thorutite (thorium titanate) by r2SCAN+rVV10 → V/N 12.8 Å³/atom; vs measured: volume 12.84 Å³/atom (diffraction)
Cd2ZnS3 (Cmc21) by r2SCAN+rVV10 → V/N 22.9 Å³/atom
intermetallic CoPd$_{2}$Pt$_{2}$ (R$\bar{3}$m) by r²SCAN → V/N 14.4 Å³/atom
vanadium tungsten nickel boride VWNi$_{2}$B$_{2}$ (Pmn2$_{1}$) by r²SCAN → V/N 9.8 Å³/atom